Fe4Ir (I4/m) by DFT (PBEsol) → heat of formation -0.01 eV/atom
RuCoAl (Cmcm), biaxially strained by -0.8% in the (001) plane by DFT (r2SCAN) → volume per atom 12.8 Å³ per atom
RbSc2Br7 (Cmmm) by MS0 → heat of formation -1.86 eV/atom
AtCl3 (Cmc21), +3.6% shear strain between [100] and [001] by M05 → computed VBM–CBM gap 3.29 eV
B1 SrO, +2.4% [001]/[110] shear strain by DFT (r2SCAN) (remark: without LO-TO splitting) → highest-frequency Γ mode without LO–TO splitting 218 cm^-1 [measured: unstrained SrO (Fm-3m): highest zone-centre phonon 227 cm⁻¹ (infrared dielectric response)]
Mo3Ru (P4/mmm) by TPSS → density of states within about 0.2 eV of the Fermi energy 1.194 states/eV per atom, average electron speed at the Fermi level 3.437 10⁵ m/s
KGaSnS4 (I-4) by r2SCAN+D3(BJ) → computed VBM–CBM gap 2.98 eV [measured: KGaSnS4 (cubic, Pa-3): band gap 2.1 eV]
KN3 (R-3m) by BLYP+D3(BJ) → lowest zone-centre optic mode frequency (negative when imaginary) 140.7 cm^-1
Ge3Sb4 (Fd-3m) by DFT-LDA → density of states within about 0.4 eV of the Fermi energy 0.692 states/eV per atom
CsCdSb (P4/nmm), lattice parameters set to CsCdAs values by r2SCAN+SOC → density of states within about 0.2 eV of the Fermi energy 0.041 states/eV per atom
Na4HgSb2 (R-3m) by PET-OMAD-S+D3(BJ) (machine-learned potential) (remark: without LO-TO splitting) → highest-frequency Γ mode without LO–TO splitting 201 cm^-1
NbVMo2 (Fm-3m) by PBEsol+SOC → density of states within about 0.2 eV of the Fermi energy 0.685 states/eV per atom
TiW3 (P2/m) by optB88-vdW → density of states within about 0.2 eV of the Fermi energy 0.930 states/eV per atom, average electron speed at the Fermi level 3.974 10⁵ m/s
MgLaPd2Al (I-4m2) by hybrid DFT (HSE06) → density of states within about 0.2 eV of the Fermi energy 0.461 states/eV per atom
TiCu3 (P63/mmc) by r2SCAN+SOC → volume per atom 12.8 Å³ per atom
Ba2RuAlO6 (Fm-3m) by DFT (PBEsol) (remark: not the ground state) → density of states within about 0.2 eV of the Fermi energy 0.249 states/eV per atom, spin polarization ratio near the Fermi energy 41.67 %, maximum spin magnetic moment on a single atom 1.460 μB
Cu3As (Pm-3m) by DFT (PBEsol) → heat of formation 0.58 eV/atom [measured: Cu3As (phase not stated): formation enthalpy -11.715 kJ/mol (298.15 K)]
HfTi2S6 (C2/m) by DD-r2SCANH → computed VBM–CBM gap 0.89 eV
GePb2Te3 (P-3m1), at 2 GPa by hybrid DFT (HSE06) → volumetric strain -3.972 %
BaAl3Si (I4mm) by DFT (r2SCAN) → D_calc 3.636 g cm⁻³, ⟨d_NN⟩ 2.807 angstrom, lattice parameter a 4.587 angstrom, c-axis length 10.69 angstrom, average distance d_avg from Al to the 4 nearest atoms 2.668 angstrom
LiRuF6 (P312), +3% biaxial strain in the (11-20) plane by DFT (r2SCAN) (remark: without LO-TO splitting) → highest-frequency Γ mode without LO–TO splitting 648 cm^-1
TaV2Mo5 (I4/mmm) by PET-OMAD-S (machine-learned potential) → heat of formation -0.11 eV/atom
Zr2Se (P6_3/mmc) by GFN1-xTB (tight binding) (remark: doubtful: it relaxed to a cell whose proportions differ from the given one's by over 8%; without LO-TO splitting) → highest-frequency Γ mode without LO–TO splitting 162 cm^-1
MgZnSe2 (P-4m2), biaxially strained by +1.5% in the (001) plane by hybrid DFT (HSE06) → computed minimum direct band gap 2.796 eV
IrRh2Ga3 (P4/mmm) by DFT (PBEsol) (remark: without LO-TO splitting) → highest-frequency Γ mode without LO–TO splitting 249 cm^-1
CrNb2CN2 (Immm) by DFT (PBEsol) → shear sound speed (polycrystalline) 4.618 km/s, Debye temperature from elastic constants 708.1 K
Na3HF2 (P-3m1) by LAK → m_e* 0.55 mₑ
Ti3S2Se4 (P3m1), biaxially strained by -1% in the (0001) plane by optB88-vdW → density of states within about 0.2 eV of the Fermi energy 0.273 states/eV per atom, energy relative to the unstrained structure 1.951 meV/atom, average in-plane stress (tensile positive) -1.407 GPa
Ag2ScGe (P4/mmm) by rVV10 → volume per atom 19.0 Å³ per atom
perovskite KTaO3, +0.5% [110] uniaxial strain by mBJ → computed minimum direct band gap 4.191 eV [measured: unstrained KTaO3 (Pm-3m): smallest direct gap 4.15 eV (295 K, spectroscopic ellipsometry)]
CuBi2MnO6 (C2/m) by optB88-vdW (remark: not the ground state; doubtful: it includes the strain energy of another functional's geometry) → heat of formation -1.43 eV/atom
Ti2PdAu3 (P4mm) by DFT (r2SCAN) → density of states within about 0.2 eV of the Fermi energy 0.525 states/eV per atom